First-principles data

Crystal & Symmetry & Case & lab value & Method & Remark & Highest phonon wavenumber at q = 0 (without LO–TO splitting) [cm⁻¹] \\
\hline
ZnMg$_{2}$O$_{3}$ & P$\bar{3}$m1 & - & - & RPBE+D4 & without LO-TO splitting & 611 \\
Au$_{2}$FI & Amm2 & - & - & PBE+D3(BJ) & without LO-TO splitting & 258 \\
ZnGeN2 & R3m & - & ZnGeN2 (Pna21): highest zone-centre phonon 785.9 cm⁻¹ (single crystal, polarized micro-Raman) & PBE+D3(BJ) & without LO-TO splitting & 761 \\
GaSb & Pa$\bar{3}$ & - & GaSb (zinc blende, F-43m): highest zone-centre phonon 225.6 cm⁻¹ (Raman scattering) & PET-OMAD-S (machine-learned potential) & without LO-TO splitting & 199 \\
TiNbC2 & R-3m & - & - & PBEsol & without LO-TO splitting & 712 \\
Al$_{2}$YLaO$_{6}$ & R32 & +2.4% biaxial strain in the (0001) plane & - & PBEsol & without LO-TO splitting & 709 \\
WC-type VN & - & - & - & PBE & without LO-TO splitting & 584 \\
Ag$_{2}$Mo$_{5}$ & Fmmm & - & - & EAM (force field) & without LO-TO splitting & 276 \\
rhombohedral TiBaO$_{3}$ & R3m & - & highest zone-centre phonon 522 cm⁻¹ (single crystal, Raman scattering) & PBE & without LO-TO splitting & 540 \\
Al$_{2}$AsSb & P3m1 & +2% uniaxial strain along [1-100] & - & PET-OMAD-S+D3(BJ) (machine-learned potential) & without LO-TO splitting & 360 \\
Sn2FeNbO6 & Amm2 & - & - & PET-OMat-S (machine-learned potential) & without LO-TO splitting & 690 \\
GeSi$_{5}$ & P3m1 & +2.25% biaxial strain in the (0001) plane & - & PET-OMat-S (machine-learned potential) & without LO-TO splitting & 484 \\
CrB-type NiB & - & -1.5% uniaxial strain along [001] & - & PBEsol & without LO-TO splitting & 811 \\
AlLaO$_{3}$ & P6$_{3}$/mmc & - & - & PBEsol & without LO-TO splitting & 890 \\
PbSiGe2 & Pmm2 & - & - & LDA & without LO-TO splitting & 353 \\
In$_{3}$P$_{2}$Sb & Imm2 & - & In3P2Sb (alloy, F-43m): highest zone-centre phonon 295 cm⁻¹ (film, room-temperature Raman scattering) & PBE & without LO-TO splitting & 301 \\
B2 AlCo & Pm$\bar{3}$m & at 6 GPa & - & PBE & without LO-TO splitting & 346 \\
HgGeNAs & P3m1 & on the lattice of HgSiNAs & - & PET-OMAD-S (machine-learned potential) & without LO-TO splitting & 700 \\
CuRu$_{3}$ & P$\bar{6}$m2 & - & - & PBEsol & without LO-TO splitting & 288 \\
Mg2Cd3S4Se & Imm2 & - & - & PET-OMat-S (machine-learned potential) & without LO-TO splitting & 294 \\
YAgCs$_{2}$Cl$_{6}$ & Fm$\bar{3}$m & +2% biaxial strain in the (001) plane & - & PBEsol & without LO-TO splitting & 290 \\
MgKAs & P4/nmm & - & - & PBEsol & without LO-TO splitting & 295 \\
Sn$_{3}$Se$_{2}$Te & P$\bar{3}$m1 & -1.5% biaxial strain in the (0001) plane & - & PBE & without LO-TO splitting & 150 \\
trigonal Ti$_{2}$C & R$\bar{3}$m & - & - & PET-OMat-S (machine-learned potential) & without LO-TO splitting & 647 \\